Computed values

We ran TM on In2C in #194 and found that its volume is 19 Å³ per atom.
When LaAuSO2 in #4 is calculated with GGA-PBEsol, the volume is 20 Å³ per atom.
When Lu2InSe in #166 is calculated with GGA-PBEsol, the volume is 24 Å³ per atom.
We ran PET-OMat-S (machine-learned potential) on CuGe2Te3 in Imm2 and found that its volume is 26 Å³ per atom.
We ran HSE06 hybrid DFT on KHg2AlS4 in I222 (at 0.5 GPa) and found that its volume is 26 Å³ per atom.
We ran SOGGA11 on ordered CdBeS1.5Se0.5 in #160 (uniaxial [1-100] strain of -0.5%) and found that its volume is 21 Å³ per atom.
We ran MACE-MPA-0 (machine-learned potential) on CoCu2In2 in #156 (pressure: 16 GPa) and found that its volume is 15 Å³ per atom.
We ran r2SCAN+D3(BJ) on Ba2ZnSeO6 in #225 ((001) in-plane biaxial strain of +1.2%) and found that its volume is 13 Å³ per atom.
When Lu2PdZnO6 in #148 is calculated with MACE-MPA-0 (machine-learned potential), the volume is 12 Å³ per atom.
When Cs3BO3 in #176 is calculated with DFT-LDA, the volume is 27 Å³ per atom.
When Ba2SrNa in F-43m is calculated with AM05+SOC, the volume is 54 Å³ per atom.
When Cs2NaRhF6 in #225 is calculated with PET-MAD-S 1.6+D3(BJ) (machine-learned potential), the volume is 16 Å³ per atom.
We ran GGA-PBEsol on MgIn3Sc4Ni2 in Amm2 and found that its volume is 19 Å³ per atom.
When ordered K1.5Na0.5Mo0.5W0.5O4 in #156 (uniaxial [11-20] strain of +0.5%) is calculated with r2SCAN meta-GGA, the volume is 17 Å³ per atom.
We ran DFT-LDA on ordered Si0.625Ge0.375 in #215 and found that its volume is 21 Å³ per atom.
When ordered Si1.5Ge1.5N4 in #9 is calculated with PET-OMAD-S (machine-learned potential), the volume is 11 Å³ per atom.
When Sc2InN3 in #164 (pressure: 8 GPa) is calculated with HSE06 hybrid DFT, the volume is 11 Å³ per atom.
We ran r2SCAN meta-GGA on LaAuO2 in R-3m (at 12 GPa) and found that its volume is 18 Å³ per atom.
We ran PET-MAD-S 1.6 (machine-learned potential) on ordered Rb0.5Cs0.5ScS2 in #187 and found that its volume is 25 Å³ per atom.
When Fr3HBr2 in #164 is calculated with PBE0+SOC, the volume is 47 Å³ per atom.
We ran HSE06 hybrid DFT on Ge2Si3C3 in #156 and found that its volume is 13 Å³ per atom.
We ran GGA-PBEsol on In3AlAs2Sb2 in P3m1 (-1% uniaxial strain along [0001]) and found that its volume is 30 Å³ per atom.
We ran GGA-PBEsol on ordered Ta0.2Nb0.8 in #2 and found that its volume is 18 Å³ per atom.
We ran HSE06 hybrid DFT on ordered Sn0.1Si0.9 in #44 and found that its volume is 21 Å³ per atom.
We ran GGA-PBEsol on Na2TiF6 in #162 and found that its volume is 13 Å³ per atom. Experimentally, Na2TiF6 (P-3m1) has a volume of 13.93 Å³/atom (diffraction).
When AuRhS2 in #166 is calculated with optB88-vdW, the volume is 19 Å³ per atom.
We ran r2SCAN meta-GGA on MoAl2 in Cmcm and found that its volume is 15 Å³ per atom.
We ran GGA-PBEsol on BaSrZnO2Br2 in #8 and found that its volume is 23 Å³ per atom.
We ran GGA-PBEsol on Rb2LuGaBr6 in #148 and found that its volume is 35 Å³ per atom.
When Co3Nb2O8 in #2 is calculated with GGA-PBEsol, the volume is 11 Å³ per atom.
We ran TPSS on Sc2PSe in P4/mmm and found that its volume is 19 Å³ per atom.
We ran GGA-PBEsol on K2Cd2SSe2 in #12 and found that its volume is 29 Å³ per atom.